compound; space group; case; method; remark; refractive index; birefringence Δn; expt.
chalcopyrite CdSiAs2; I-42d; r2SCAN-optimized structure; r2SCAN with independent particles and r2SCAN's gap; at long wavelengths; 3.40; 0.0157; -
rock-salt RbCl; Fm-3m; on the r2SCAN+rVV10 structure; r2SCAN+rVV10 with independent particles and r2SCAN+rVV10's gap, at long wavelengths; -; 1.58; 0.000; refractive index 1.5 (at 488 nm)
double perovskite Ba2YTaO6; Fm-3m; -; r2SCAN0; of the electrons alone, at long wavelengths; 1.97; 0.000; -
Li2SO4·H2O; P21; -; GGA-PBEsol; of the electrons alone, at long wavelengths; 1.51; 0.0388; refractive index 1.498 (single crystal, at 404.7 nm, greatest principal value, 298 K), size of the birefringence 0.024 (single crystal, at 1064 nm)
TlCl; Pm-3m; at the r2SCAN+rVV10 geometry; GGA-PBEsol; on the structure from r²SCAN+rVV10, of the electrons alone, at long wavelengths; 2.39; 0.000; refractive index 2.247 (at 589 nm)
orthorhombic KClO4; -; -; r2SCANh; of the electrons alone, at long wavelengths; 1.47; 0.00316; refractive index 1.4717
Bi4O3(BO3)2; P21/c; -; r2SCAN+D3; of the electrons alone, at long wavelengths; 2.25; 0.0405; -
rutile ZnF2; P42/mnm; -; r²SCAN; of the electrons alone, at long wavelengths; 1.54; 0.0302; refractive index 1.497 (rutile, single crystal)
livingstonite (HgSb4S8); -; -; r²SCAN; of the electrons alone, at long wavelengths; 2.97; 0.528; -
TbPO4; I41/amd; -; r2SCAN+D3; of the electrons alone, at long wavelengths; 1.77; 0.0987; refractive index 1.866 (at 589 nm, along c)
Ba3Cr2O8; R-3m; -; PBE+U; of the electrons alone, at long wavelengths; 2.17; 0.0624; -
BaSm2Ti4O12; Pm; -; PBE+D3; of the electrons alone, at long wavelengths; 2.45; 0.0775; -